{"compound": "VIn₄", "space_group": "Im3̄m", "method": "DFT-PBEsol", "near-Fermi-level density of states (DOS, window half-width ≈ 0.2 eV) [states/eV per atom]": 0.639, "spin polarisation near the Fermi level [%]": -48.85, "shear modulus (VRH average) [GPa]": 39.92, "Young's modulus E in the Hill approximation [GPa]": 99.85, "c11 [GPa]": 114.2, "c12 [GPa]": 42.91}
{"compound": "PdCo₃GeSi₃", "space_group": "R3", "system": "at 10 gigapascals", "method": "rSCAN", "near-Fermi-level density of states (DOS, window half-width ≈ 0.2 eV) [states/eV per atom]": 0.407}
{"compound": "Ca₂BiI", "space_group": "Imma", "method": "DFT-HSE06", "remark": "doubtful: it includes the strain energy of another functional's geometry", "ΔEf [eV per atom]": -1.27}
{"compound": "Ca₂CdPBi", "space_group": "Cmc2₁", "system": "uniaxial strain ∥ [100]: -1.5%", "method": "DFT-HSE06", "calculated minimum direct energy gap [eV]": 0.721, "elastic strain energy [meV per atom]": 1.733, "uniaxial normal stress (compression negative) [GPa]": -1.292}
{"compound": "Hf₂Ir₂Co₂InSn", "space_group": "P4̄m2", "method": "DFT-r2SCAN", "near-Fermi-level density of states (DOS, window half-width ≈ 0.2 eV) [states/eV per atom]": 0.242, "spin polarisation near the Fermi level [%]": 65.96, "largest single-site spin moment (m_max) [μB]": 1.621}
{"compound": "InGa3Al2N6", "space_group": "C222", "method": "DFT-PBEsol", "hole eff. mass (directional harmonic avg.) [m_0]": 0.425, "shear modulus (VRH average) [GPa]": 95.63, "Young's modulus E in the Hill approximation [GPa]": 244.1, "Poisson's ratio νH in the Hill approximation": 0.277, "theoretical Vickers hardness (Hv, empirical model) [GPa]": 14.44}
{"compound": "copper(II) bromide (CuBr₂)", "space_group": "Pa3̄", "method": "DFT-HSE06", "remark": "doubtful", "average volume per atom [Å³ per atom]": 22.0, "experiment": "CuBr2 (C2/m): volume = 25.58 Å³/atom (293 K, diffraction)"}
{"compound": "NiAs-type IrSn", "system": "at 6 gigapascals", "method": "r2SCAN+rVV10", "near-Fermi-level density of states (DOS, window half-width ≈ 0.2 eV) [states/eV per atom]": 0.349, "average electron speed at the Fermi level [10⁵ m/s]": 8.688}
{"compound": "K₄Na₂SbBi", "space_group": "P6̄m2", "system": "uniaxial strain ∥ [11̄00]: -3.6%", "method": "DFT-HSE06", "cell parameter a [Å]": 5.536, "lattice parameter c [Å]": 11.22, "crystallographic density Dx [g/cm³]": 2.909, "average nearest-neighbor distance ⟨dNN⟩ [Å]": 3.401, "shortest Na–X distance (X in the first shell) [Å]": 3.151, "first-shell Na bond distance (max.) [Å]": 3.274}
{"compound": "Na₅HCl₄", "space_group": "I4/mmm", "method": "PET-MAD-S 1.6 (machine-learned potential)", "ΔEf [eV per atom]": -1.72}
{"compound": "Pb2Zr3O8", "space_group": "C2/m", "system": "+1.5% biaxial strain in the (010) plane", "method": "optPBE-vdW", "calculated minimum direct energy gap [eV]": 3.463}
{"compound": "Pt₂Zn₄GaSi", "space_group": "P6̄", "method": "DFT-PBEsol", "average volume per atom [Å³ per atom]": 15.1}
{"compound": "Sn₂Ge₅Te₇", "space_group": "R3̄m", "system": "uniaxial strain ∥ [0001]: +2%", "method": "DFT-r2SCAN", "average volume per atom [Å³ per atom]": 28.4}
{"compound": "In₂AlPAs₂", "space_group": "P3m1", "system": "at 6 gigapascals", "method": "MS1", "effective mass of electrons [m_0]": 0.09}
{"compound": "ordered Mg₀.₂Cd₀.₈S₀.₆Te₀.₄", "space_group": "R3m", "method": "PET-OMat-S (machine-learned potential)", "c44 [GPa]": 11.85, "Poisson's ratio νH in the Hill approximation": 0.348, "longitudinal wave velocity of the polycrystalline aggregate [km/s]": 3.679, "isotropic aggregate VS [km/s]": 1.776, "Debye temperature from elastic constants [K]": 192.2}
{"compound": "Cu₂Al", "space_group": "C2/c", "method": "DFT-r2SCAN", "near-Fermi-level density of states (DOS, window half-width ≈ 0.2 eV) [states/eV per atom]": 0.283}
{"compound": "Na2PuCl6", "space_group": "C2/m", "method": "DFT-PBEsol", "largest single-site spin moment (m_max) [μB]": 3.952}
{"compound": "Mg₃AsCl₃", "space_group": "Pm", "method": "DFT-PBEsol", "hole eff. mass (directional harmonic avg.) [m_0]": 0.503, "shear modulus (VRH average) [GPa]": 6.78, "Young's modulus E in the Hill approximation [GPa]": 17.92, "Poisson's ratio νH in the Hill approximation": 0.322, "longitudinal wave velocity of the polycrystalline aggregate [km/s]": 3.487}
{"compound": "ordered Sn₀.₅Ge₀.₁₂₅Si₀.₃₇₅", "space_group": "P3m1", "method": "DFT-HSE06", "near-Fermi-level density of states (DOS, window half-width ≈ 0.2 eV) [states/eV per atom]": 0.145}
{"compound": "MgAgAlSe₃", "space_group": "Cc", "method": "DFT-PBEsol", "remark": "doubtful: it relaxed to a cell whose proportions differ from the given one's by over 8%", "ΔEf [eV per atom]": -0.77}
{"compound": "ordered Hf₀.₄Zr₀.₄Ti₀.₂S₂", "space_group": "R3m", "method": "DFT-r2SCAN", "average volume per atom [Å³ per atom]": 18.8}
{"compound": "ordered Rb₂K₀.₅Na₀.₅As", "space_group": "P6̄m2", "system": "fixed Rb₄KNaSb₂ cell", "method": "DFT-HSE06", "calculated minimum direct energy gap [eV]": 0.294}
{"compound": "Nb4W2CoCu", "space_group": "R-3m", "method": "DFT-r2SCAN", "c13 [GPa]": 146.7, "c33 [GPa]": 318.4, "c44 [GPa]": 67.15, "largest single-site spin moment (m_max) [μB]": 1.626, "Poisson's ratio νH in the Hill approximation": 0.343, "longitudinal wave velocity of the polycrystalline aggregate [km/s]": 5.184}
{"compound": "ordered Ba₁.₅Ca₀.₅Ag₂SeTeF₂", "space_group": "I4mm", "system": "+1.6% (001) biaxial strain", "method": "DFT-r2SCAN", "average volume per atom [Å³ per atom]": 23.0}